Computed values

When BaS3 (P-42_1m) (start: r²SCAN) is calculated with GW (G0W0@r2SCAN), the calculated band gap is 3.0 eV. Experimentally, BaS3 (P-421m) has a band gap of 2.51 eV (nanostructure, diffuse reflectance). When SiPN3 (Cc) is calculated with r2SCAN, the density is 2.99 g/cm³, the energy above competing phases is 8 meV/atom and the cohesive energy is 5.30 eV/atom. We ran HSEsol on spinel MgAl2S4 and found that its formation energy is -1.4 eV/atom. When 1T-SnSe2 (P-3m1) is calculated with optB86b-vdW, the net magnetic moment is 0.0 μB/atom. When NiScTaO5 (Cmc2_1) is calculated with PBE, the net magnetic moment is 0.0 μB/atom. We ran r2SCAN+rVV10 on CsOH (Pnma) and found that its volume is 18 Å³/atom. We ran rev-vdW-DF2 on AgCuBr4 (C2/c) and found that its formation energy is -0.3 eV/atom. When Li3BiO4 (C2/m) is calculated with HSE06, the calculated band gap is 2.9 eV. When Rb2NaTlF6 (Fm-3m) is calculated with r2SCAN, the density is 5.01 g/cm³, the energy above competing phases is -41 meV/atom and the cohesive energy is 3.67 eV/atom. We ran derived from G0W0@HSE06 on KLiZnTe2 (I-4m2) (start: HSE06) and found that its widening of HSE06's gap by G0W0 is 0.68 eV. When LaCuSi (P63/mmc) is calculated with PBEsol, the density is 6.16 g/cm³ and the states at Fermi level is 0.38 per eV per atom. We ran HSE06 on AlOCl (P4_2/nmc) and found that its calculated least direct gap is 6.80 eV. We ran r2SCAN on RbCr(SeO4)2 (P-3) and found that its largest atomic moment is 2.41 μB, its magnetisation is 0.00 T and its lead of parallel spins over the best other order is -1 meV per magnetic atom. We ran HSE06 on Fe3VO6 (Pna21) and found that its band gap by HSE06 is 1.80 eV. We ran r2SCAN+rVV10 on CsNbS3 (P63mc) and found that its net magnetic moment is 0.0 μB/atom. We ran HSE06 on Li3CoS4 (P-43m) and found that its calculated least direct gap is 2.22 eV. We ran r2SCAN on HfFe2P2 (Pnma) and found that its net magnetic moment is 0.0 μB/atom. We ran HSE06 on 2H-MoSe2 (P6_3/mmc) and found that its calculated band gap is 1.4 eV. Experiment gives it a band gap of 1.1 eV (2H, indirect, bulk). We ran r2SCAN on Zr3Co4NiB2 (P4/mbm) and found that its volume is 13 Å³/atom. We ran PBE force theorem, Monte Carlo on Heusler Co2TiSn (transition: Curie) and found that its Curie temperature by the force theorem is 401 K. In the lab, Co2TiSn (Fm-3m) shows a Curie temperature of 355 K (by SQUID magnetometry, on a polycrystal). When NaCl-type BaO is calculated with r2SCAN+rVV10, the volume is 21 Å³/atom. We ran r2SCAN on Li7Sc3Zr3S13 (P3m1) and found that its net magnetic moment is 0.0 μB/atom. We ran G0W0@r2SCAN, before the exciton on KVMoO6 (Pnma) and found that its calculated band gap by G0W0, before the exciton is 4.67 eV. We ran HSE06+D3 on As2Se2S (P2_1/c) and found that its net magnetic moment is 0.0 μB/atom.